compound  symmetry  system  functional  remark  result  experiment
Rb$_2$InSbTe$_4$  #10  on the lattice of Rb2YSbTe4  DFT (r2SCAN)  without LO-TO splitting  highest phonon wavenumber at q = 0 (without LO–TO splitting) 150 1/cm  -
SiO$_2$  #9  -0.8% biaxial strain in the (010) plane  DFT (r2SCAN)  -  lowest Γ-point phonon frequency excluding acoustic modes (imaginary reported as negative) 46.28 1/cm; average electronic part of the relative permittivity 2.161; directionally averaged long-wavelength refractive index 1.470  unstrained SiO2 (tridymite, Cc): refractive index 1.47 (at 589 nm, average over directions); unstrained SiO2 (α-quartz, P3121): electronic permittivity 2.4
CsHS  #160  -  DFT (r2SCAN)  -  highest Γ-point phonon frequency of the simulation cell 2663 1/cm  -
Al5P2AsSb2  I-4m2  -  DFT (PBEsol)  doubtful  total (electronic + ionic) dielectric constant 12  -
ordered AgSn$_{0.5}$Ge$_{0.5}$Br$_3$  #146  -  MACE-MPA-0+D3(BJ) (machine-learned potential)  -  atomic volume 29 Å³ per atom  -
NaIBr$_6$  #148  -  r²SCAN-L  doubtful  m$_h$* (harmonic average over directions) 3.158 m_0  -
ordered ZrNiGe$_{0.5}$Si$_{0.5}$  #99  -  DFT (PBEsol)  -  atomic volume 15 Å³ per atom  -
Mg$_2$SnPbS$_2$Se$_2$  #8  -  HISS  -  m$_h$* (harmonic average over directions) 0.542 m_0; highest Γ-point phonon frequency of the simulation cell 327.4 1/cm; MgPbSSe–MgSnSSe mixing energy (C2/m endmembers as reference) 0.577 meV/atom  -
CaCo2O6  P-31m  -  hybrid DFT (HSE06)  doubtful: the result may have an error that comes from the set-up or the analysis; without LO-TO splitting  highest phonon wavenumber at q = 0 (without LO–TO splitting) 709 1/cm  -
LaGa6Pd  P4/mmm  -  PET-MAD-S 1.6 (machine-learned potential)  -  formation energy -0.6 eV atom⁻¹  -
AgCuCdGeSe$_4$  #82  -  DFT (PBEsol)  -  atomic volume 24 Å³ per atom  -
Rb$_2$LuGaBr$_5$Cl  #1  -  DFT-LDA  doubtful: it includes the strain energy of another functional's geometry  Rb$_2$LuGaBr$_6$–Rb$_2$LuGaCl$_6$ mixing energy (R$\bar{3}$ endmembers as reference) -3.284 meV/atom  -
ZrAgGa$_2$  #123  -  rSCAN  -  formation energy -0.4 eV atom⁻¹  -
Ba$_3$GeSn$_2$O$_9$  #164  on the lattice of Ba3PbSn2O9  DFT (PBEsol)  -  lowest Γ-point phonon frequency excluding acoustic modes (imaginary reported as negative) 77.22 1/cm  -
TaRu5Si4  P4/mmm  -  DFT (r2SCAN)  -  a-axis lattice constant 2.912 angstrom; unit-cell parameter c 15.31 angstrom; volumetric mass density 10.21 g/cc; average nearest-neighbor distance 2.515 angstrom; minimum distance from Si to its nearest neighbors 2.457 angstrom; d$_{max}$ from Si to its first coordination shell 2.573 angstrom  -
Sb$_2$SiO$_5$  #36  -  MACE-MPA-0+D3(BJ) (machine-learned potential)  -  isotropic shear modulus μ (Hill approximation) 39.04 GPa; Hill Young's modulus E$_H$ 99.84 GPa; highest Γ-point phonon frequency of the simulation cell 1014 1/cm; Poisson's ratio (Hill) 0.279; longitudinal acoustic velocity (polycrystalline average) 4.882 km/s; polycrystalline shear wave velocity 2.704 km/s  -
NaF2H  P63/mmc  -  DFT (r2SCAN)  -  atomic volume 12 Å³ per atom  NaF2H (R-3m): volume 11.98 Å³/atom (diffraction)
Ga$_2$O$_3$  #60  -  hybrid DFT (HSE06)  -  computed E$_{gap}$ 4.3 eV  Ga2O3 (C2/m): band gap 4.8 eV
CaCuTeF  #129  +0.75% biaxial strain in the (001) plane  DFT (PBEsol)  -  lowest Γ-point phonon frequency excluding acoustic modes (imaginary reported as negative) 37.95 1/cm  -
MgTe  #136  at 1 GPa  DFT (PBEsol)  -  computed E$_{gap}$ 2.4 eV  MgTe (phase not stated) at ambient pressure: band gap 3.49 eV
HfPt$_2$Se$_5$Te  #8  -  DSH+SOC  -  computed lowest direct band-gap energy E$_{dir}$ 0.859 eV  -
ordered Mo$_{0.5}$W$_{0.5}$O$_3$  #35  -  AM05  doubtful  electron band mass 0.40 m_0  -
tetragonal SiS2  I-42d  +1.6% biaxial strain in the (100) plane, other dimensions held  PBEsol+D3(BJ)  -  computed E$_{gap}$ 3.1 eV  -
Na2PbI4  Cmmm  -  DD-RSH-CAM  -  computed E$_{gap}$ 4.4 eV  -
RbAu$_3$S$_2$  #164  -  DFT (PBEsol)  -  m$_h$* (harmonic average over directions) 0.382 m_0; isotropic shear modulus μ (Hill approximation) 6.06 GPa; Hill Young's modulus E$_H$ 15.88 GPa; elastic stiffness constant C$_{11}$ 27.47 GPa; elastic stiffness constant C$_{12}$ 15.20 GPa  -
ordered Rb$_{0.5}$K$_{1.5}$O  #115  -  DFT (r2SCAN)  -  lowest Γ-point phonon frequency excluding acoustic modes (imaginary reported as negative) 56.16 1/cm; lattice thermal conductivity at room temperature, averaged over x, y and z 2.173 W/mK; κ$_{ph}$(300 K) perpendicular to the c axis 2.262 W/mK; κ$_L$ along the c axis at room temperature 1.995 W/mK; κ$_l$,avg (300 K, no isotope scattering) 2.178 W/mK  -
LuScHf2Ge8  Cm  -  r²SCAN+SOC  -  formation energy -0.5 eV atom⁻¹  -
TaMoC$_2$  #174  on the lattice of TaNbC2  HISS  -  average DOS within approximately ±0.4 eV of the Fermi level 0.276 states/eV per atom  -
BaCdGa$_3$  #119  -  DFT (PBEsol)  -  compression modulus 51 GPa  -
Ir$_2$In$_2$B  #71  at 3 GPa  r²SCAN+SOC  -  computed E$_{gap}$ 0.0 eV  -
In3AlN4  R3m  -  DD-r²SCANH+SOC  -  computed E$_{gap}$ 1.3 eV  -
Sc$_2$SiGeO$_7$  #8  -2.25% biaxial strain in the (001) plane  rigid-ion Morse (force field)  -  strain energy E$_s$ 8.400 meV/atom; mean in-plane stress (negative in compression) -5.096 GPa  -